Calculated properties

isolated Ni⁰–Sn⁰ atom pair, lowest electronic state found by scalar-relativistic r²SCAN → energy gap between the two lowest electronic configurations found at 0.35 Å 0.15 eV, energy gap between the two lowest electronic configurations found at 0.45 Å 0.44 eV, energy gap between the two lowest electronic configurations found at 0.8 Å 0.10 eV, energy gap between the two lowest electronic configurations found at 0.9 Å 0.43 eV, energy gap between the two lowest electronic configurations found at 1 Å 0.63 eV, energy gap between the two lowest electronic configurations found at 1.2 Å 0.88 eV
zinc-blende GaAs, Pt incorporated on the Ga sublattice (PtGa) by HSE → nearest-neighbour Pt–As distance, charge state +1 2.38 Å, distance of the Pt atom from the lattice site, charge +1 0.20 Å, nearest-neighbour Pt–As distance, charge state 0 2.40 Å, distance of the Pt atom from the lattice site, charge 0 0.15 Å, nearest-neighbour Pt–As distance, charge state -1 2.38 Å, distance of the Pt atom from the lattice site, charge -1 0.06 Å
Ca₆Ag₁₆N (Im3̄m) by r²SCAN → lattice constant a 9.783 Å; vs lab value: a = 9.784 Å (diffraction)
reaction Ir(cod)(Cp)* + O* → Ir(Cp)* + cyclo[CH(O)CH2CH2CHCHCH2CH2CH]* on Ir(211), cod: 1,5-cyclooctadiene by rev-vdW-DF2 (remark: this method puts whole depositions too far uphill) → reaction energy with each species adsorbed separately -2.62 eV
the gas-phase dissociative ionization e⁻ + AlMe(NHMe) → Al(NHMe) + CH3⁺ + 2 e⁻ by r²SCAN-D4//ωB97X-D3(BJ) (remark: not checked against measurements) → thermodynamic threshold energy at 0 K 11.95 eV
Zr3Al4C6 (R-3m), r2SCAN structure by r²SCAN+SOC + Boltzmann transport with a constant mean free path (remark: not checked against measurements) → transverse orbital magnetoresistance Δρ/ρ at Bλ = 100 T nm (averaged over three axes) 2.7 %, transverse orbital magnetoresistance Δρ/ρ at Bλ = 1000 T nm (averaged over three axes) 90 %, relative resistivity change from orbital motion in a longitudinal magnetic field, averaged over three axes at Bℓ = 100 T nm 1.4 %, relative resistivity change from orbital motion in a longitudinal magnetic field, averaged over three axes at Bℓ = 1000 T nm 32 %
an isolated pair of neutral Mn and Mo atoms, lowest electronic state found by scalar-relativistic r²SCAN → highest occupied orbital eigenvalue ε_H at 0.25 Å -4.48 eV, highest occupied orbital eigenvalue ε_H at 0.3 Å -5.79 eV, highest occupied orbital eigenvalue ε_H at 0.35 Å -6.40 eV, highest occupied orbital eigenvalue ε_H at 0.4 Å -5.73 eV, highest occupied orbital eigenvalue ε_H at 0.45 Å -4.49 eV, highest occupied orbital eigenvalue ε_H at 0.5 Å -2.76 eV
isolated Co adatom on Cu(100) with 25% In in the top layer by transition-state theory on RPBE with r²SCAN+rVV10's prefactor (remark: not checked against measurements; the adatom is metastable, as it's lower once it enters or rearranges the surface; the added element's arrangement is assumed; the prefactor is assumed, and may be tenfold off) → rate constant k_ex(25 °C) per path for exchange with a surface atom 1.3e+09 s⁻¹, rate constant k_ex(100 °C) per path for exchange with a surface atom 6.7e+09 s⁻¹, rate constant k_ex(250 °C) per path for exchange with a surface atom 4.4e+10 s⁻¹, rate constant k_ex(400 °C) per path for exchange with a surface atom 1.3e+11 s⁻¹
non-crystalline SiO₂ carrying 4.1 OH per nm² of surface, Si atom (in C2H6Si; bonded to 2 C, and to 2 O of the surface) of the adsorbed product of the step O-H* + O-SiMe2(NMe2)* → (O)2SiMe2* + HNMe2 (earlier: SiMe2(NMe2)2 binds at O-H and loses NMe2 as HNMe2), coverage 0.69 per nm² by PBEsol ΔSCF on r²SCAN+rVV10 geometries (remark: not checked against measurements; one small patch, and a learned potential made the glass; the surface is metastable, as it has a lower form; the product may have lower forms) → Si 2p3/2 core-level shift relative to Si bonded to 2 N and 2 C in gas-phase SiMe2(NMe2)2 1.64 eV
B3 AlAs, H incorporated on the As sublattice (HAs), charge +2, H relaxed off the site, no free-carrier scattering, 1e20 defects/cm³ by HSE06 (partly with r²SCAN force constants) + T-matrix and Boltzmann transport (remark: the same calculation in r2SCAN missed its lab check on dopants that give free carriers; the defect's scattering is probably a little low) → mean phonon-defect scattering rate τ⁻¹ at a frequency of 0.5 THz 0.11 ns⁻¹, mean phonon-defect scattering rate τ⁻¹ at a frequency of 1 THz 1.9 ns⁻¹, mean phonon-defect scattering rate τ⁻¹ at a frequency of 1.5 THz 12 ns⁻¹, mean phonon-defect scattering rate τ⁻¹ at a frequency of 2 THz 66 ns⁻¹, mean phonon-defect scattering rate τ⁻¹ at a frequency of 3 THz 110 ns⁻¹, mean phonon-defect scattering rate τ⁻¹ at a frequency of 4 THz 110 ns⁻¹
monoclinic polymorph of Hf₀.₅Zr₀.₅O₂ (space group P21/c), clamped to the polar phase's (001) plane at -2% biaxial strain, in its own lowest orientation, one quasi-random Hf16Zr16O64 cell by GGA-PBEsol (remark: not checked against measurements) → shortest cell edge in the pseudocubic setting 4.934 Å, middle pseudocubic lattice parameter 5.137 Å, max(a_pc, b_pc, c_pc) 5.357 Å
non-crystalline HfO₂ with 6.7 surface OH groups per square nanometer, reaction [C4H10O3P]H* + MoCl5 → [C4H10O3P]MoCl4* + HCl at a full inhibitor layer of butylphosphonic acid (bound by BuPO3H2 + OH* → PC4H10O3* + H2O; 3.3 per nm²), 1.19 nm² cell by r²SCAN+rVV10 (remark: not checked against measurements; one patch of a glass that a learned potential made; the separated products may be too high) → reaction energy from the separated reactants to the separated products 0.56 eV